compound; symmetry; case; theory; remark; ionization energy [eV]; observed
Mg4I3Br5; -; sulfur-on-iodine substitution (S_I) (site 2 of 3) in a sheet, doped with 11.1% sulfur; r2SCAN+rVV10; -; 6.77; -
B1 sodium hydride; -; (0 0 1) face, 7.2 Å thick; r²SCAN; -; 4.37; -
SiGe; Cm; (010) surface, 4.0 Å film, hydrogen-capped; BLYP; -; 4.85; -
InGaAsSb; R3m; (11-20) surface, 8.5 Å film; DFT-LDA; -; 4.94; -
MoSeTe; P-3m1; isolated sheet, 2-layer stack; PBE+D3(BJ); -; 5.38; -
Si3C; Pmn21; (1 0 0) face, 6.7 Å thick; r²SCAN; -; 4.84; -
2H-WS2; P63/mmc; sheet, 2 layers; rev-vdW-DF2; -; 5.55; WS2 (R3m): ionisation energy = 5.74 eV (film, 1 layer)
germanium monosulfide (GeS); R3m; (11-20) face, 22.6 Å thick; LAK; -; 4.53; GeS (orthorhombic (GeS-type, Pnma)): ionisation energy = 5.7 eV (photoemission)
Sn2AsPCl2; Pm; isolated sheet, 2-layer stack; HSE06+D3(BJ)-ATM; doubtful; 4.86; -
Ga2AlAsSb2; Imm2; (0 1 0) face, 6.4 Å thick; PBE+D3(BJ); -; 4.71; -
Si2GeC; Cm; (0 1 0) face, 3.4 Å thick; optB88-vdW; -; 4.89; -
Rb2SiF6; Fm-3m; (110) surface, 6.1 Å film; r²SCAN; -; 8.45; -
lead metastannate (PbSnO3); Cmcm; (1 1 0) face, 9.3 Å thick; r²SCAN; -; 5.56; -
YTaO4; P21/c; (010) surface, 4.9 Å film; HSE06@PBE; -; 8.84; -
barium chloride (BaCl2); -; slab model of the (001) surface, ~9 Å thick, outermost Cl replaced by I; HSE; -; 7.28; -
YScAlN3; P3m1; (11-20) surface, 9.5 Å film; DFT-LDA; -; 3.43; -
bismuth telluride iodide (BiTeI); P3m1; isolated sheet, 1L; PBEsol+D3(BJ); doubtful; 5.80; -
trirutile lithium hexafluorotitanate; -; (0 0 1) face, 18.1 Å thick; HSE; -; 9.98; -
Al2Ge2O7; C2/c; (001) surface, 13.7 Å film; GGA-PBEsol; -; 7.90; -
CrBr3; R-3; sheet, 1 layer; GGA-PBE; -; 6.24; -
ilmenite-type zinc metastannate; R-3; (0001) face, 9.4 Å thick; GGA-PBEsol; -; 6.96; -
AgBiPCl; R3m; isolated sheet, 1L; HSE06@PBE; doubtful; 4.57; -
ScGaN2; Pmc21; (0 1 0) face, 5.9 Å thick; GGA-PBE; -; 3.76; -
Ga2AsSb; P3m1; (11-20) face, 8.4 Å thick; GGA-PBE; -; 4.93; -